Computed values

formula  space group  experiment  method  result
SrLaAgSe3  Pnma  -  HSE06 hybrid DFT  calculated Eg^dir 2.16 eV; calculated band gap with SOC 2.13 eV
UCs2As2S6  C2/m  -  HSE06 hybrid DFT  calculated Eg^dir 1.99 eV; calculated band gap with SOC 1.61 eV; calculated spin-orbit-corrected direct band-gap energy 1.75 eV
CaCu2O4  Pbcm  -  HSE06 hybrid DFT  calculated Eg^dir 2.20 eV; calculated band gap with SOC 2.15 eV
W3CeK2O12  R-3m  -  HSE06 hybrid DFT  calculated Eg^dir 3.34 eV; calculated band gap with SOC 3.27 eV; calculated spin-orbit-corrected direct band-gap energy 3.27 eV
AlCuF5  Immm  -  HSE06 hybrid DFT  calculated Eg^dir 4.85 eV
LuBi3O6  R-3  -  GW (G0W0@r²SCAN)  calculated Eg^dir 3.86 eV; quasiparticle renormalization factor Z at the VBM 0.76; quasiparticle residue at the bottom of the conduction band 0.81; calculated band gap with SOC 3.49 eV; calculated spin-orbit-corrected direct band-gap energy 3.58 eV
BiPbLiCl6  P-31c  -  HSE06 hybrid DFT  calculated Eg^dir 3.91 eV; calculated band gap with SOC 2.69 eV; calculated spin-orbit-corrected direct band-gap energy 2.69 eV
NbPCl10  P-1  -  HSE06 hybrid DFT  calculated Eg^dir 3.37 eV; calculated band gap with SOC 3.36 eV
WZrO4  I41/amd  -  HSE06 hybrid DFT  calculated Eg^dir 2.96 eV
FeGeF6  P-1  -  HSE06 hybrid DFT  calculated Eg^dir 3.57 eV
W3Te4Se2  P3m1  -  HSE06 hybrid DFT  calculated Eg^dir 0.68 eV; calculated band gap with SOC 0.39 eV; calculated spin-orbit-corrected direct band-gap energy 0.39 eV
FeLi3O2F2  P2/c  -  HSE06 hybrid DFT  calculated Eg^dir 3.64 eV
Pa2OF8  C2/m  -  HSE06 hybrid DFT  calculated Eg^dir 5.58 eV; calculated band gap with SOC 5.30 eV; calculated spin-orbit-corrected direct band-gap energy 5.36 eV
U2MgRb2Te6  C2/m  -  HSE06 hybrid DFT  calculated Eg^dir 1.91 eV
Ti2TeS6  C2/m  -  HSE06 hybrid DFT  calculated Eg^dir 0.92 eV; calculated band gap with SOC 0.65 eV; calculated spin-orbit-corrected direct band-gap energy 0.91 eV
Pb4RhSb3O13  R3m  -  r2SCAN meta-GGA  calculated Eg^dir 0.39 eV; calculated band gap with SOC 0.24 eV
K3LaY2Te6  C2/m  -  HSE06 hybrid DFT  calculated Eg^dir 2.61 eV; calculated band gap with SOC 1.75 eV; calculated spin-orbit-corrected direct band-gap energy 2.47 eV
CuNa2SbS3  P21/c  band gap 1.8 eV (monoclinic CuNa2SbS3 type, powder, diffuse reflectance spectroscopy)  HSE06 hybrid DFT  calculated Eg^dir 2.13 eV; calculated band gap with SOC 2.12 eV; calculated spin-orbit-corrected direct band-gap energy 2.12 eV
ThCs2Te3  C2/m  -  HSE06 hybrid DFT  calculated Eg^dir 2.79 eV; calculated band gap with SOC 2.54 eV; calculated spin-orbit-corrected direct band-gap energy 2.64 eV
EuAtBr  Pnma  -  HSE06 hybrid DFT  calculated Eg^dir 3.12 eV
Np2RhLi3Se6  C2/m  -  HSE06 hybrid DFT  calculated Eg^dir 1.20 eV
KRbTe5  Cm  -  HSE06 hybrid DFT  calculated Eg^dir 0.93 eV; calculated band gap with SOC 0.61 eV; calculated spin-orbit-corrected direct band-gap energy 0.88 eV
TaCrLaCaO6  Pc  -  HSE06 hybrid DFT  calculated Eg^dir 2.94 eV; calculated band gap with SOC 2.90 eV
Am5As2O10Cl  C2/m  -  HSE06 hybrid DFT  calculated Eg^dir 2.71 eV